Calculated properties

[PBE] ZrBeB6 (Fm-3m): magnetic moment = 0.0 μB per atom
[r²SCAN+rVV10] Cu2PtCl6 (C2/m): volume = 23 Å³ per atom
[r²SCAN+rVV10] Te6ICl2 (Cm): volume = 34 Å³ per atom
[r²SCAN+rVV10] Tl2HfSnSe4 (C2/c): density = 7.74 g/cm³, energy above competing phases = -4 meV/atom, cohesive energy = 4.10 eV/atom
[r²SCANh] NaLi2AuO2 (Pnnm): theoretical least direct gap = 3.67 eV, density = 6.06 g/cm³, energy above competing phases = 19 meV/atom
[r2SCAN] K2BaAu3Bi3 (P63/mcm): volume = 34 Å³ per atom
[r2SCAN] ReFeP (Pnma): largest atomic moment = 3.07 μB, magnetisation = 0.00 T, size of the spin polarisation at Fermi level = 0.0 %, lead of parallel spins over the best other order = -36 meV per magnetic atom
[PBEsol] SrBe3O4 (P-62c): density = 3.67 g/cm³
[r²SCAN+rVV10] CuCrZrSe4 (Imma): volume = 22 Å³ per atom
[PBE] LiSc2Al9 (P4/mmm): magnetic moment = 0.0 μB per atom
[r²SCAN+U] Na2CrReO6 (C2/m): formation energy = -2.1 eV per atom
[vdW-DF-cx] LiPb2NbO5 (P4mm): theoretical band gap = 1.9 eV
[HSE06] KNaZnO2 (C2/c): theoretical band gap = 3.5 eV
[r2SCAN] Li2Sr6Cr2ON8 (P-1): magnetic moment = 0.0 μB per atom
[r²SCAN+U] VO(OH) (vanadium oxyhydroxide) (Pc): spin polarisation of a current along its best direction = 0.0 %, largest altermagnetic splitting = 0.00 eV, mean altermagnetic splitting = 0.000 eV, lead of the best altermagnetic order over the best other = -34.6 meV per magnetic atom
[r2SCAN] CsGeF3 (R3m): magnetic moment = 0.0 μB per atom
[HSE06] Ca2H(BH4)3 (I-4m2): theoretical least direct gap = 4.83 eV
[r²SCAN+rVV10] CsTlTe2 (I-4m2): formation energy = -0.6 eV per atom
[r²SCAN+rVV10] CsMgFeS3 (C2/m): theoretical band gap = 1.3 eV
[r²SCAN+rVV10] VCl2·2H2O (Cmcm): largest atomic moment = 2.23 μB, magnetisation = 0.00 T, lead of parallel spins over the best other order = -96 meV per magnetic atom
[HSE06] Ba4PbTe4S (R3m): theoretical band gap = 2.4 eV
[r2SCAN] YMn3O5 (P2_1/m): density = 5.50 g/cm³, cohesive energy = 5.61 eV/atom
[r²SCAN linear response, Monte Carlo] Ba3TiTc2O9 (Amm2): Néel temperature by linear response = 745 K
[PBE] ZnTe (zinc telluride) (P-43n): theoretical band gap = 0.0 eV; vs experiment: ZnTe (F-43m): band gap = 2.26 eV
[r2SCAN] B3AsS6 (R3): volume = 29 Å³ per atom
[r2SCAN] Ba5NiSn2 (Fmmm): volume = 41 Å³ per atom
[r2SCAN] Na8Sr3MgNi4F24 (P1) (remark: the magnetic order is undecided): magnetic moment = 0.1 μB per atom
[r²SCAN+U+rVV10] Li3V2Mo4O11 (C2/m): density = 5.28 g/cm³, energy above competing phases = 124 meV/atom, states at Fermi level = 0.14 per eV per atom
[r2SCAN] Rb2K4Te3 (I4/mmm): theoretical band gap = 2.5 eV
[r²SCAN+rVV10] BiAlCl6 (P2_1): density = 3.28 g/cm³, energy above competing phases = 50 meV/atom, cohesive energy = 3.26 eV/atom
[a learned potential, on a structure that the potential relaxed and DFT didn't] Ca2NiRh5B2 (P4/mbm): volume by a learned potential, on a structure that it relaxed and DFT didn't = 13.50 Å³ per atom, formation energy by a learned potential, on a structure that it relaxed and DFT didn't = -0.396 eV per atom, energy above rivals by a learned potential, on a structure that it relaxed and DFT didn't = 81 meV per atom
[r2SCAN] ScZr3Hg4 (R-3m): formation energy = -0.3 eV per atom